Crystal & Symmetry & Functional & Remark & Theoretical VBM–CBM gap [eV] & observed \\
\hline
ScAl3N4 & Amm2 & DFT-HSE06 & - & 4.12 & - \\
V16TiZr7O56 & R-3 & PBE0 & - & 4.73 & - \\
AgAsTeO6 & P312 & DFT-HSE06 & - & 2.12 & - \\
Nd6Ge3Se14 & P3 & DFT-HSE06 & 4f levels left out & 1.74 & - \\
Na6Sr18MgRu5O36 & P-3 & DFT-HSE06 & - & 0.00 & - \\
W8TiAl15O48 & P312 & DFT-HSE06 & - & 1.11 & - \\
PbMg8Cd7O16 & P-1 & r2SCANh & - & 2.29 & - \\
WBa2O5 & P1 & DFT-HSE06 & - & 4.40 & WBa2O5 (Pnma): band gap = 3.9 eV (powder, UV-vis diffuse reflectance) \\
Au2Sr5O8 & I4/mmm & r2SCAN+rVV10 & - & 1.70 & - \\
AgOCN & P21/m & DFT-HSE06 & - & 4.45 & - \\
LiBC4N4 & P-43m & DFT-HSE06 & - & 8.02 & - \\
Ga17SbO42As6 & P1 & r2SCANh & - & 2.51 & - \\